Computed values

GGA-PBE run on ordered In0.5Ga0.5Se0.5Te0.5, neutral gallium on the tellurium site in a sheet, cell size N_atoms = 36 (remark: doubtful) finished: work function = 5.23 eV
LDA run on anti-rutile Ti2N, (0 0 1) face, thickness t = 4.5 Å finished: work function = 3.52 eV
r2SCAN+rVV10 run on C (space group Fmmm), free-standing 2D crystal, 3 ML finished: work function = 4.31 eV; vs measured: C (graphene, P63/mmc): work function = 4.34 eV (monolayer, film)
LDA run on ordered NbS1.5Te0.5 (space group Pmn21), free-standing 2D crystal, 4 ML (remark: doubtful) finished: work function = 5.95 eV
WC run on V2CP MAX phase, (11-20) face, thickness t = 7.6 Å finished: work function = 4.24 eV
GGA-PBEsol run on NiSi, (001)-oriented film, ≈8-Å-thick layer finished: work function = 4.57 eV
GGA-PBE run on ScCrC2 (space group P63/mmc), (11-20) face, thickness t = 8.1 Å (remark: doubtful) finished: work function = 3.64 eV
GGA-PBEsol run on RuAl2N3 (space group Pmmn), (0 1 0) face, thickness t = 6.2 Å finished: work function = 4.00 eV
LDA run on InS, germanium replacing indium in a sheet, with 5.56% germanium (remark: doubtful) finished: work function = 4.79 eV
vdW-DF-cx run on L10 NiPt (space group P4/mmm), (1 1 0) face, thickness t = 13.3 Å finished: work function = 5.14 eV
GGA-PBE run on Fe3Ni2, (001) film, about 13 Å thick ({100} on the underlying tetragonal axes), with Pt for the outermost Ni finished: work function = 5.03 eV
LDA run on K2NiF4-type Ba2RuO4 (space group I4/mmm), (0 0 1) face, thickness t = 13.3 Å finished: work function = 2.32 eV